compound, space group, experimental value, method, theoretical energy band gap [eV]
rhombohedral GeI₃, R3̄, -, DFT-HSE06, 2.63
hexagonal Fe₂Gd₂Br, P6₃/mmc, -, DFT-r2SCAN, 0.00
orthorhombic Mn₃As, Cmcm, -, DFT-r2SCAN, 0.00
orthorhombic Y₂Te₅, Cmcm, -, DFT-HSE06, 0.00
Ruddlesden-Popper TiSr₂O₄, I4/mmm, "band gap = 3.33 eV (Ruddlesden-Popper n=1 layered perovskite, tetragonal, powder, UV-Vis diffuse reflectance)", DFT-r2SCAN, 2.43
orthorhombic SrO₂H₂, Pnma, -, r2SCAN+rVV10, 4.76
Cd4TeSeS2, I-42m, -, r2SCAN+rVV10, 1.09
As2Se2S, C2/m, "As2Se2S (amorphous): optical gap = 1.62 eV (298 K, glass; edge at 15% transmission, 0.178 cm thick (absorption about 8 cm-1), optical transmission)", G0W0 with spin-orbit coupling, 0.98
trigonal LiSbTeO₆, P3̄1c, -, DFT-HSE06, 4.33
tetragonal Pd₄MgH₄, I4/m, -, DFT-HSE06, 0.00
monoclinic ZrSeS, P2₁/m, "ZrSeS (alloy, P-3m1): band gap = 1.32 eV (optical absorption)", DFT-HSE06, 1.29
triclinic Sr₂P₄O₁₂·6H₂O, P1̄, -, r2SCAN+rVV10, 6.15